Relaxed structures from a DFT study of interstitial Zn in Sb2Se3 (Pnma)

They can include metastable forms and reference structures, such as a clean host or a free molecule. Learned potentials proposed many of the starting structures, and made any amorphous part.

A periodic cell (Sb24Se36Zn), relaxed in HSE06:
61
Lattice="0 0 -11.609 0 -11.9659 0 -12.0115 0 0" pbc="T T T"
Zn -7.032 -10.983 -11.561
Sb -4.233 -8.931 -11.231
Sb -4.265 -4.973 -11.199
Sb -4.231 -1.008 -11.247
Se -10.537 -9.015 -10.868
Se -10.478 -5.069 -10.929
Se -10.536 -1.127 -10.888
Se -6.599 -8.982 -10.159
Se -6.667 -5.012 -10.223
Se -6.575 -1.011 -10.15
Sb -11.652 -11.049 -9.511
Se -3.441 -10.97 -9.459
Sb -11.651 -6.999 -9.489
Sb -11.642 -3.137 -9.509
Se -3.499 -6.974 -9.438
Se -3.493 -3.014 -9.443
Se -9.495 -11.043 -7.998
Se -9.489 -7.028 -7.996
Se -9.491 -3.068 -7.997
Sb -5.527 -10.95 -7.831
Sb -5.586 -6.967 -7.735
Sb -5.578 -2.981 -7.749
Se -0.577 -9.017 -7.264
Se -0.568 -5.033 -7.237
Se -0.592 -1.059 -7.245
Se -4.393 -8.951 -6.471
Se -4.368 -4.968 -6.483
Se -4.379 -0.984 -6.488
Sb -10.246 -9.052 -6.19
Sb -10.216 -5.071 -6.185
Sb -10.246 -1.078 -6.197
Sb -1.706 -11.01 -5.314
Sb -1.688 -7.023 -5.308
Sb -1.689 -3.01 -5.298
Se -7.422 -11.032 -5.217
Se -7.429 -7.006 -5.221
Se -7.42 -3.052 -5.24
Se -11.342 -11.008 -4.334
Se -11.331 -7.04 -4.31
Se -11.345 -3.038 -4.282
Sb -6.348 -5.031 -3.876
Sb -6.3 -0.99 -3.792
Sb -6.334 -9.105 -3.725
Se -2.419 -9.008 -3.539
Se -2.452 -5.029 -3.542
Se -2.402 -1.017 -3.532
Se -8.683 -8.834 -2.539
Se -8.636 -1.236 -2.548
Se -8.485 -5.002 -2.266
Sb -0.306 -8.989 -1.886
Sb -0.336 -4.995 -1.94
Sb -0.254 -0.987 -1.898
Se -5.281 -10.988 -1.672
Se -5.38 -7.027 -1.539
Se -5.362 -2.985 -1.518
Sb -9.318 -11.032 -1.163
Se -1.466 -10.983 -0.593
Se -1.521 -6.98 -0.617
Se -1.498 -2.996 -0.64
Sb -7.718 -6.984 -0.471
Sb -7.722 -3.02 -0.492

A periodic cell (Sb24Se36Zn), relaxed in DD-RSH-CAM:
61
Lattice="0 0 -11.609 0 -11.9659 0 -12.0115 0 0" pbc="T T T"
Zn -7.042 -10.984 -11.551
Sb -4.225 -8.936 -11.232
Sb -4.252 -4.974 -11.201
Sb -4.225 -1.016 -11.249
Se -10.529 -9.015 -10.874
Se -10.477 -5.066 -10.944
Se -10.532 -1.123 -10.892
Se -6.666 -5.018 -10.223
Se -6.593 -8.973 -10.139
Se -6.571 -1.022 -10.13
Sb -11.663 -11.048 -9.511
Se -3.437 -10.977 -9.452
Sb -11.659 -6.995 -9.495
Sb -11.652 -3.136 -9.514
Se -3.497 -6.974 -9.434
Se -3.486 -3.017 -9.436
Se -9.49 -11.041 -8.004
Se -9.491 -7.031 -7.998
Se -9.494 -3.06 -7.999
Sb -5.533 -10.952 -7.821
Sb -5.588 -6.967 -7.723
Sb -5.583 -2.985 -7.738
Se -0.581 -9.01 -7.27
Se -0.597 -1.062 -7.257
Se -0.569 -5.031 -7.243
Se -4.389 -8.954 -6.461
Se -4.362 -4.968 -6.464
Se -4.374 -0.986 -6.48
Sb -10.241 -9.053 -6.188
Sb -10.209 -5.066 -6.183
Sb -10.245 -1.07 -6.195
Sb -1.71 -11.011 -5.321
Sb -1.695 -7.02 -5.309
Sb -1.693 -3.007 -5.3
Se -7.425 -11.035 -5.222
Se -7.433 -7.008 -5.228
Se -7.424 -3.054 -5.247
Se -11.343 -11.002 -4.335
Se -11.33 -7.038 -4.31
Se -11.342 -3.038 -4.282
Sb -6.335 -5.034 -3.881
Sb -6.288 -0.992 -3.793
Sb -6.325 -9.104 -3.73
Se -2.424 -9.01 -3.541
Se -2.456 -5.024 -3.539
Se -2.417 -1.015 -3.532
Se -8.686 -8.835 -2.552
Se -8.636 -1.242 -2.557
Se -8.486 -5.003 -2.268
Sb -0.301 -8.986 -1.88
Sb -0.329 -4.991 -1.94
Sb -0.247 -0.982 -1.901
Se -5.278 -10.99 -1.679
Se -5.38 -7.029 -1.542
Se -5.363 -2.988 -1.525
Sb -9.335 -11.035 -1.179
Se -1.468 -10.982 -0.584
Se -1.521 -6.972 -0.606
Se -1.5 -2.993 -0.632
Sb -7.727 -6.988 -0.47
Sb -7.728 -3.021 -0.489
